## RbVBr3 in P63/mmc, +0.75% [1-100] uniaxial strain
r2SCAN meta-GGA results
largest spin moment on one atom: 2.659 μB
energy relative to the unstrained cell: 0.123 meV/atom
uniaxial stress, positive in tension: 0.199 GPa
measured: unstrained RbVBr3 (P63/mmc): ordered moment 1.53 μB (for V, neutron diffraction)

## CuFeO2 in P63/mmc, ↑↑↓↓ spin order
LDA (VWN) results
largest spin moment on one atom: 0.998 μB
energy relative to the parallel start: 3.447 meV per Fe atom
measured: CuFeO2 (delafosite, R-3m): ordered moment 4.4 μB (for Fe)

## MgMoF6 in P-31c, (0001)-plane biaxial strain: +0.8%
r2SCAN meta-GGA results
largest spin moment on one atom: 1.290 μB
energy relative to the unstrained cell: 0.286 meV/atom
mean in-plane stress, positive in tension: 0.445 GPa

## EuFCl in P4/nmm
PBEsol+SOC results
largest spin moment on one atom: 6.639 μB
largest orbital moment on one atom, in size: 0.054 μB

## KCuGaF6 in C2
PBEsol+U results
largest spin moment on one atom: 0.853 μB

## Ba2Ni3P3 in Immm
DFT (PBEsol) results
remark: doubtful
largest spin moment on one atom: 0.098 μB

## Na2IrF6 in P-31m, under 15 GPa
HSE06 hybrid DFT results
largest spin moment on one atom: 0.779 μB

## Ca3CrN3 in Cmcm
HSE06 hybrid DFT results
largest spin moment on one atom: 0.933 μB

## CsPrCdSe3 in Cmcm, -3% biaxial strain in the (001) plane
HISS results
largest spin moment on one atom: 1.989 μB

## RbKMnF6 in F-43m, spins up-up-down-down
DFT (PBEsol) results
largest spin moment on one atom: 2.699 μB
energy relative to the parallel start: -0.774 meV per Mn atom

## MnVSe3 in P21/m
r2SCAN+rVV10 results
largest spin moment on one atom: 3.795 μB

## paramelaconite (Cu4O3), (110)-plane biaxial strain: -1.6%
r2SCAN meta-GGA results
largest spin moment on one atom: 0.623 μB
energy relative to the unstrained cell: 2.138 meV/atom
mean in-plane stress, positive in tension: -1.773 GPa
measured: Cu4O3 (I41/amd): ordered moment 0.46 μB (for Cu, on Cu²⁺, the only magnetic site, by neutron diffraction, on a natural single crystal)

## CsRuO3 in P21/c
r2SCAN0 results
remark: not the ground state; doubtful
largest spin moment on one atom: 0.671 μB

## Cs2ReF6 in P-3m1, +1.5% biaxial strain in the (0001) plane
mBJ results
largest spin moment on one atom: 2.705 μB

## CoGa2S4 in I-4, spins parallel
PBE0 results
largest spin moment on one atom: 2.473 μB

## Li2YbGdF8 in I-4
r2SCAN0 results
remark: 4f moments left out
largest spin moment on one atom: 6.804 μB